{"formula": "ZnAl2", "sg": "P-3m1", "xc": "DFT-r2SCAN", "remark": "doubtful: the k-mesh, or the interpolation on it, may be too coarse", "frequency of the lowest Γ-point optical mode (negative values denote imaginary frequencies) [cm⁻¹]": 97.81}
{"formula": "TaNbTe5", "sg": "Pm", "xc": "DFT (LDA)", "DOS near EF (about ±0.2 eV) [states/eV per atom]": 0.777}
{"formula": "GaSb", "sg": "I-4m2", "case": "-0.75% uniaxial strain along [110]", "xc": "PET-MAD-S 1.6 (machine-learned potential)", "remark": "without LO-TO splitting", "highest-frequency Γ mode without LO–TO splitting [cm⁻¹]": 146, "experiment": "unstrained GaSb (zinc blende, F-43m): highest zone-centre phonon = 225.6 cm⁻¹ (Raman scattering)"}
{"formula": "CdZn3Se3Te", "sg": "Pmm2", "xc": "PET-OMAD-S+D3(BJ) (machine-learned potential)", "K0 [GPa]": 61}
{"formula": "monoclinic InGaO3", "sg": "C2/m", "case": "-1% uniaxial strain along [010]", "xc": "HSE06@PBE", "calculated band gap Eg [eV]": 3.39, "experiment": "unstrained InGaO3 (β-Ga2O3 type, C2/m): band gap = 3.3 eV (approximate)"}
{"formula": "rhombohedral Bi", "sg": "R-3m", "case": "+3% uniaxial strain along [1-100], other dimensions held", "xc": "MACE-MPA-0 (machine-learned potential)", "strain-induced change in total energy [meV per atom]": 4.978, "uniaxial stress (tension positive) [GPa]": 1.413}
{"formula": "Fe12Pt3Pd", "sg": "I4/mmm", "case": "+2% uniaxial strain along [001]", "xc": "AM05", "net magnetization [Bohr magnetons per atom]": 2.04}
{"formula": "rutile WO2", "sg": "P42/mnm", "case": "+3% biaxial strain in the (001) plane", "xc": "revPBE", "DOS near EF (about ±0.2 eV) [states/eV per atom]": 0.230}
{"formula": "Nb2CN", "sg": "Pmmm", "case": "Pmmm order", "xc": "SevenNet-l3i5 (machine-learned potential)", "volume [Å³/atom]": 11.3}
{"formula": "Ni5Pd3", "sg": "I4/mmm", "case": "-1% biaxial strain in the (001) plane", "xc": "MACE-MPA-0 (machine-learned potential)", "strain-induced change in total energy [meV per atom]": 1.654, "mean in-plane stress σ∥ (positive = tensile) [GPa]": -2.129}
{"formula": "Hf3S5Se", "case": "freestanding sheet, +0.75% biaxial strain in its plane", "xc": "DFT-PBEsol", "remark": "without LO-TO splitting", "highest-frequency Γ mode without LO–TO splitting [cm⁻¹]": 315}
{"formula": "NbWTi2O8", "sg": "P2/m", "case": "-2% biaxial strain in the (010) plane", "xc": "DFT-PBEsol", "first-shell O bond distance (max.) [Å]": 2.024, "strain component in the direction normal to (010) [%]": 1.962}
{"formula": "Fe3Co2Cu7", "sg": "P-4m2", "case": "at 16 GPa", "xc": "DFT-PBEsol", "ΔV/V0 [%]": -7.059}
{"formula": "SrSbNO2", "sg": "I4/mcm", "xc": "MACE-MPA-0 (machine-learned potential)", "K0 [GPa]": 136}
{"formula": "La3YO6", "sg": "P3m1", "case": "-3% uniaxial strain along [1-100], other dimensions held", "xc": "revPBE", "calculated band gap Eg [eV]": 3.89}
{"formula": "NbS2", "case": "freestanding sheet, +1% biaxial strain in its plane", "xc": "DFT-PBE", "remark": "doubtful: it includes the strain energy of another functional's geometry", "strain-induced change in total energy [meV per atom]": -5.710}
{"formula": "Ac3In", "sg": "P63/mmc", "xc": "DFT-PBEsol", "DOS near EF (about ±0.2 eV) [states/eV per atom]": 1.325}
{"formula": "WMo3S8", "sg": "P-6m2", "xc": "PBE+D3(BJ)", "hole effective mass mh* harmonically averaged over directions [m_e]": 0.717}
{"formula": "SiGe", "sg": "Pm", "case": "+0.8% uniaxial strain along [010]", "xc": "DFT-PBE", "lattice constant a [Å]": 6.517, "unit-cell edge length b [Å]": 3.983, "cell parameter along the c axis [Å]": 6.833, "ρ [g/cm³]": 3.772, "avg. NN distance rNN [Å]": 2.413, "shortest bond length from Si to its first coordination sphere [Å]": 2.391}
{"formula": "InAlO3", "sg": "R3m", "xc": "AM05", "electron effective mass m* [m_e]": 0.25}
{"formula": "SnSi5", "sg": "Cmc21", "case": "on the lattice of GeSi5", "xc": "DFT (LDA)", "calculated minimum vertical band gap [eV]": 0.242}
{"formula": "thortveitite-type In2Ge2O7", "sg": "C2/m", "case": "at 6 GPa", "xc": "HSE06@PBE", "calculated minimum vertical band gap [eV]": 3.764, "experiment": "In2Ge2O7 (C2/m) at ambient pressure: band gap = 4.43 eV"}
{"formula": "Sn2S3Se", "case": "freestanding sheet", "xc": "DFT-PBEsol", "remark": "doubtful", "conduction band minimum below the vacuum level [eV]": 5.55}
{"formula": "NiAlF5", "sg": "C2/m", "xc": "PBEsol+U", "volume [Å³/atom]": 11.5}
{"formula": "WSiC2", "sg": "P63mc", "case": "-1.5% biaxial strain in the (0001) plane", "xc": "DFT-PBE", "frequency of the lowest Γ-point optical mode (negative values denote imaginary frequencies) [cm⁻¹]": 50.30}
{"formula": "Tl2Ge2Cl3Br3", "sg": "P-4m2", "xc": "HSE06@PBE", "calculated minimum vertical band gap [eV]": 0.693}
{"formula": "YZrNi4", "sg": "F-43m", "case": "at 15 GPa", "xc": "DFT-PBEsol", "DOS near EF (about ±0.2 eV) [states/eV per atom]": 0.695}
{"formula": "YPaO4", "sg": "I41/amd", "xc": "r²SCAN+D3(BJ)", "volume [Å³/atom]": 12.8}
{"formula": "SnPtS4", "sg": "P-3m1", "case": "+2.25% biaxial strain in the (0001) plane, other dimensions held", "xc": "PET-OMAD-S+D3(BJ) (machine-learned potential)", "remark": "doubtful: it relaxed to a cell whose proportions differ from the given one's by over 8%", "strain-induced change in total energy [meV per atom]": 13.00, "mean in-plane stress σ∥ (positive = tensile) [GPa]": 4.817}
{"formula": "Ti4NbN5", "sg": "R-3m", "case": "+1.5% uniaxial strain along [11-20]", "xc": "DFT-PBE", "volume [Å³/atom]": 9.9}
{"formula": "MnSe", "sg": "R-3m", "xc": "BLYP", "max. atomic spin moment ms [μB]": 4.158}
{"formula": "Ir4CoAl3", "sg": "P3m1", "xc": "DFT-r2SCAN", "net magnetization [Bohr magnetons per atom]": 0.12}